First-principles data

Task: estimate the LDA result for the (001) surface plane of BiAlO3 (Pcca) (slab thickness = 19.6 Å) (remark: doubtful: it includes the strain energy of another functional's geometry).
Answer: γ_surf 1.72 J m-2

Task: estimate the TASK result for neutral V_La in La2NiPtO6 (P2_1/c) (supercell size: 40 atoms) (remark: doubtful: the moment doesn't fit the electron count, so bands are partly filled on this k-mesh).
Answer: net spin magnetisation per cell 7.478 μ_B and maximum local spin moment 1.698 μ_B

Task: estimate the GGA-PBEsol result for the (11-20) surface of In4NP3 (P3m1) (10.0 Å film).
Answer: γ_surf 0.45 J m-2

Task: estimate the HSEsol result for the (010) surface plane of KTlCdSnTe4 (I222) (slab thickness = 12.6 Å).
Answer: calculated band-gap energy 1.99 eV

Q: What does r²SCAN give for the (100) surface plane of Hg2SnSiAs4 (I-4) (slab thickness = 15.0 Å)?
A: The ionization potential (IP) is 4.87 eV.

Task: estimate the optB88-vdW result for neutral Ag_Rh in Mg4Rh2Ag3 (P-3m1) (36-atom cell, μ_i = μ_i(pure element)) (remark: doubtful: it includes the strain energy of another functional's geometry).
Answer: E_form 0.72 eV

Task: estimate the GGA-PBEsol result for Ga2Al2N3P (R3m).
Answer: calculated band-gap energy 0.00 eV

Q: What does GGA-PBEsol give for the (110) surface of Ni8In (I4/mmm) (10.7 Å film)?
A: The work function Φ is 4.94 eV.

Q: What does GGA-PBEsol give for a (100) film of YFe4Ge2 (about 7 Å thick)?
A: The work function Φ is 4.63 eV.

Task: estimate the HSE result for Ti_Sc (next to 2 C and 1 N) in Sc4CNSe2 (P2/m) (1-in-16 replacement).
Answer: substitution energy E_sub 0.90 eV

Task: estimate the LDA result for Sc4CdGa11 (P4/mmm) (dopant pair: middle) (remark: doubtful: it includes the strain energy of another functional's geometry).
Answer: binding energy E_b of the defect pair (negative for attraction) 0.015 eV

Q: What does r2SCAN+rVV10 give for the (110) surface plane of Ba2PoMnO6 (Fm-3m) (slab thickness = 11.6 Å) (remark: not the ground state)?
A: The calculated band-gap energy is 0.62 eV.

Task: estimate the r²SCAN result for O'3-sodium nickel oxide.
Answer: maximum local spin moment 0.848 μ_B
As measured, it has an ordered moment of 1 μB (monoclinic Jahn-Teller distorted layered structure, powder, for Ni, neutron diffraction).

Task: estimate the r²SCAN result for TaAuAg (P4/nmm).
Answer: average volume per atom 17.4 Å3/atom

Q: What does HSE12 give for the (010) surface of Rb2Se5 (C2/m) (8.5 Å film)?
A: The calculated band-gap energy is 2.08 eV.

Q: What does GGA-PBEsol give for neutral As_Sb (next to 4 Ga) in Ga3AlAs2Sb2 (Pm) (32-atom cell, μ_i = μ_i(pure element))?
A: The E_form is -0.44 eV.

Q: What does MS-B86bl give for Y6Ru8BiSb (P2/m)?
A: The E_form is -0.23 eV atom⁻¹.

Task: estimate the HSE result for Ca2RuPt3Si4 (P-4m2).
Answer: DOS near E_F (about ±0.4 eV) 0.293 states/eV per atom

Q: What does r²SCAN give for Ga_Zn in Y2CuZnAs2O2 (P-4m2) (1-in-4 replacement)?
A: The length of lattice vector a is 3.875 Å, the c is 8.962 Å, the mean dopant–neighbour distance over the 8 closest atoms is 2.641 Å and the ΔV_atom/V_atom is 0.168 %.

Q: What does HSEsol give for Co_Ni in BaSrNiMoO6 (F-43m) (1-in-4 replacement)?
A: The calculated maximum bandgap in the neighbourhood of the Fermi energy is 1.838 eV, the calculated gap between the highest occupied and lowest unoccupied levels is 1.838 eV, the net spin magnetisation per cell is 7 μ_B and the maximum local spin moment is 1.721 μ_B.

Task: estimate the HSE result for a neutral Ge interstitial in YAlGe2O7 (C2) (33-atom cell).
Answer: calculated maximum bandgap in the neighbourhood of the Fermi energy 3.280 eV and calculated gap between the highest occupied and lowest unoccupied levels 3.280 eV

Q: What does r²SCAN give for S_As (next to 2 Al and 2 Ga) in Ga3AlAs4 (P-4m2) (1-in-16 replacement)?
A: The length of lattice vector a is 4.024 Å, the c is 11.27 Å, the mean dopant–neighbour distance over the 4 closest atoms is 2.466 Å and the ΔV_atom/V_atom is 0.047 %.

Task: estimate the MACE-MPA-0 (machine-learned potential) result for neutral V_S in shandite Ni3Pb2S2 (28-atom cell, μ_i = μ_i(pure element)).
Answer: E_form 2.44 eV

Q: What does LDA give for the (110) surface plane of NiAu4 (I4/m) (slab thickness = 13.4 Å) (remark: doubtful: it includes the strain energy of another functional's geometry)?
A: The γ_surf is 1.55 J m-2.